Simulation summary

Task: estimate the DFT-r2SCAN result for tetragonal magnesium osmium silicide MgOsSi in P4/nmm, tetragonal.
Answer: crystallographic density Dx 8.00 g/cm^3, ΔE vs. competing phases 59 meV atom⁻¹, cohesive energy 5.15 eV atom⁻¹ and N(EF) 0.32 per eV per atom

Task: estimate the DFT-r2SCAN result for NaBrO2 in P21/c.
Answer: V/N 17 Å3/atom

Q: What does vdW-DF-cx give for hexagonal yttrium chloride YCl3 in P6_3/mcm, hexagonal?
A: The magnetic moment per atom is 0.0 μ_B/atom.

In experiments on ScPO4 (I41/amd), the optical gap is 7.0 eV (single crystal, excitonic).
Q: What does evGW0 give for zircon-type ScPO4?
A: The calculated bandgap energy is 8.6 eV.

Q: What does DFT-r2SCAN give for tetragonal BaAuPb3 intermetallic in P4/nmm, tetragonal?
A: The highest Γ-point phonon frequency without LO–TO splitting is 116 cm-1, the wavenumber of the softest optical phonon is 18 cm-1 and the ν(Ba) for oscillation in unison with its own images is 53 cm-1.

Q: What does DFT-r2SCAN give for cubic PdHgPb intermetallic in F-43m, cubic?
A: The ΔHf is -0.2 eV atom⁻¹.

Q: What does r²SCAN+rVV10 give for rhombohedral yttrium scandium sulfide YScS3 in R3c, rhombohedral?
A: The magnetic moment per atom is 0.0 μ_B/atom.

Q: What does isotropic Eliashberg theory in r²SCAN give for tetragonal Y2ON in I4_1/amd, tetragonal?
A: The r2SCAN superconducting transition temperature from isotropic Eliashberg theory is 0.9 K.